DFT results

Crystal; Symmetry; Case; Method; Theoretical band gap Eg [eV]; observed
orthorhombic CsYCdSe3; Cmcm, orthorhombic; -; r2SCAN50; 5.59; optical gap = 2.54 eV (for light along the 11.1 Å axis, at an unstated temperature, by optical absorption, on a single crystal)
ZrPtSe2Te2; P3m1; +1.5% uniaxial strain along [11-20], other dimensions held; HSE06+D3(BJ); 0.00; -
orthorhombic NbNiSi; Imma, orthorhombic; -; DFT-LDA; 0.00; -
Rh2O3(II)-type gallium oxide; -; +1% uniaxial deformation along [001]; evGW0@PBEsol; 4.48; unstrained Ga2O3 (C2/m): band gap = 4.9 eV (bulk)
stannite Cu2CdSiTe4; I-42m, tetragonal; -; DFT (PBEsol); 0.39; -
2H-tin disulfide; P-3m1, trigonal; [0001]–[11-20] shear strain: +3.6%; DD-r2SCANH; 2.49; unstrained SnS2 (P-3m1): band gap = 2.17 eV
rhombohedral Cu3VS3Te; R3m, rhombohedral; -; r2SCAN meta-GGA; 0.94; -
NiAs-type scandium monotelluride; P6_3/mmc, hexagonal; +2% uniaxial deformation along [1-100]; HSE06 hybrid DFT; 0.00; -
orthorhombic ReFeB2; Amm2, orthorhombic; -; DFT (PBEsol); 0.00; -
Ta2NbSi6; C222; -; TPSS; 0.00; -
tetragonal Al2SbBi; I-42d, tetragonal; with the lattice vectors of Ga2SbBi; HSE06 hybrid DFT; 1.26; -
tetragonal Ti4Nb7Mo; I4/mmm, tetragonal; -; BEEF-vdW; 0.00; -
orthorhombic BaCaAg2Sn2; Imm2, orthorhombic; (100) biaxial strain, ε = -1.5%; HSE06 hybrid DFT; 0.00; -
ZnAl4Sb4S; R3m; -; DFT-LDA; 0.26; -
rhombohedral Hg2Zn3SSe4; R3m, rhombohedral; with the lattice vectors of Cd2Zn3SSe4; HSE06 hybrid DFT; 0.97; -
rhombohedral In3Al2As5; R3m, rhombohedral; -; GW (G0W0@r2SCAN); 1.09; -